Within DFT (r2SCAN), orthorhombic Pb2TiTcO6 (#44) is found to have an atomic volume of 13.7 Å^3/atom.
monoclinic ReTcBr8 (#7) was studied in r²SCAN+rVV10, where its atomic volume equals 28.3 Å^3/atom.
Within DFT (r2SCAN), TlMnSe2 (C2/m) is found to have an atomic volume of 28.2 Å^3/atom.
Within DFT (r2SCAN), rhombohedral Ba2BeB6O12 (#160) is found to have an atomic volume of 10.5 Å^3/atom.
orthorhombic Li2(OH)I (#62) was studied in r²SCAN+rVV10, where its atomic volume equals 18.6 Å^3/atom. Measurements on it find a volume of 19.12 Å³/atom (diffraction).
orthorhombic CsCuThSe3 (#63) was studied in DFT (r2SCAN), where its atomic volume equals 31.1 Å^3/atom.
orthorhombic WRe2Ni2 (#63) was studied in r²SCAN+rVV10, where its atomic volume equals 13.1 Å^3/atom.
monoclinic Li2CoMnO4 (#13) was studied in r²SCAN+U, where its atomic volume equals 8.8 Å^3/atom.
CrGe (C2/m) was studied in DFT (r2SCAN), where its atomic volume equals 15.3 Å^3/atom.
Within DFT (r2SCAN), hexagonal Rh2Pt6B (#194) is found to have an atomic volume of 14.1 Å^3/atom.
monoclinic C4O2S4 (#14) was studied in r²SCAN+D4, where its atomic volume equals 17.4 Å^3/atom. Measurements on C4O2S4 (P21/c) find a volume of 17.27 Å³/atom (293 K, diffraction).
Within DFT-PBE, monoclinic Na3Mn4O8 (#12) is found to have an atomic volume of 11.1 Å^3/atom.
Within r²SCAN+rVV10, triclinic Hg2TaF6 (#2) (spin-unpolarized) is found to have an atomic volume of 16.8 Å^3/atom.
Within DFT (r2SCAN), tetragonal Ta4CoBe (#124) is found to have an atomic volume of 15.1 Å^3/atom.
Within r²SCAN+rVV10, triclinic BaP7 (#2) is found to have an atomic volume of 26.8 Å^3/atom.
Within hybrid DFT (HSE06), LiNbO3-type PbNiO3 is found to have an atomic volume of 11.7 Å^3/atom.